Relaxed structures from a DFT study of GaAs (F-43m) with Sn on 6.25% of the As sites (1.4×10²¹ cm⁻³); periodic array of neutral dopants, at the undoped r2SCAN lattice

They can include metastable forms, forms that only their symmetry keeps from distorting, and reference structures, such as a clean host or a free molecule. Many lattices were held, and may come from another functional.

A doped cell (Ga16SnAs15), relaxed in r2SCAN on the undoped crystal's lattice:
{"group": "I-43m", "cell": {"a": 11.336}, "sites": [["As", "6b", 0, 0, 0.5], ["As", "24g", 0.0004, 0.252, 0.748], ["Ga", "8c", 0.1301, 0.1301, 0.8699], ["Ga", "24g", 0.1238, 0.1238, 0.3747], ["Sn", "2a", 0, 0, 0]]}
